compound  space group  experimental value  functional  result
cadmium sulphite-II  -  -  DFT-HSE06  calculated Eg^dir 4.96 eV; calculated band gap in the presence of spin-orbit coupling 4.96 eV
SnS (stannous sulfide)  No. 63  SnS (alpha-SnS, orthorhombic Pnma): smallest direct gap = 1.3 eV (single crystal, 300 K, spectroscopic ellipsometry); SnS (orthorhombic, Pnma): band gap = 1.1 eV (approximate)  DFT-HSE06  calculated Eg^dir 1.70 eV; calculated band gap in the presence of spin-orbit coupling 1.30 eV; calculated minimum vertical band gap in the presence of SOC 1.69 eV
Ag2ZrSe3  No. 1  -  DFT-HSE06  calculated Eg^dir 1.67 eV; calculated band gap in the presence of spin-orbit coupling 1.41 eV
C3H5N2O4PZn  No. 14  -  DFT-HSE06  calculated Eg^dir 6.13 eV; calculated band gap in the presence of spin-orbit coupling 5.96 eV